compound & symmetry & case & method & remark & highest zone-center phonon frequency [cm⁻¹] & measured \\
\hline
hexagonal WMoS$_{4}$ & P$\bar{6}$m2 & P = 0.5 GPa & GFN1-xTB (tight binding) & without LO-TO splitting & 447 & - \\
monoclinic Cu$_{2}$Ga$_{2}$SSe$_{3}$ & C2 & - & PET-OMAD-S (machine-learned potential) & without LO-TO splitting & 316 & - \\
tetragonal Li$_{4}$NH & I4$_{1}$/a & (100)-plane biaxial strain: +2% & r2SCAN & without LO-TO splitting & 905 & unstrained Li4NH (I41/a): highest zone-centre phonon = 775 cm⁻¹ (powder, Raman spectroscopy) \\
Cu3Co2Ni3 & P-4m2 & - & EAM (force field) & without LO-TO splitting & 306 & - \\
graphite (C) & P6$_{3}$/mmc & (0001)-plane biaxial strain: +1% & r²SCAN+rVV10 & without LO-TO splitting & 1515 & unstrained C (graphite, P63/mmc): highest zone-centre phonon = 1588 cm⁻¹ (E2u intralayer mode, IR active, infrared reflectance) \\
trigonal CdHgZnS$_{3}$ & P3m1 & (0001)-plane biaxial strain: +1% & PET-MAD-S 1.6 (machine-learned potential) & without LO-TO splitting & 320 & - \\
Cs2AgBiCl6 & Fm-3m & on the lattice of Cs2AgInCl6 & PBEsol & without LO-TO splitting & 316 & unstrained Cs2AgBiCl6 (Fm-3m): highest zone-centre phonon = 280 cm⁻¹ (single crystal, Raman spectroscopy at 532 nm) \\
Ti3SiO4 & Imm2 & - & SevenNet-l3i5 (machine-learned potential) & without LO-TO splitting & 556 & - \\
monoclinic Mg$_{5}$Zn$_{2}$O$_{7}$ & C2/m & [010] axis strained uniaxially by +1.5% & r2SCAN & without LO-TO splitting & 595 & - \\
CsKMnF6 & F-43m & - & MACE-MPA-0 (machine-learned potential) & without LO-TO splitting & 554 & - \\
trigonal InGaAlN$_{3}$ & P3m1 & - & PET-MAD-S 1.6 (machine-learned potential) & without LO-TO splitting & 773 & - \\
trigonal Na$_{2}$InClBr$_{2}$ & P3m1 & - & PET-MAD-S 1.6 (machine-learned potential) & without LO-TO splitting & 198 & - \\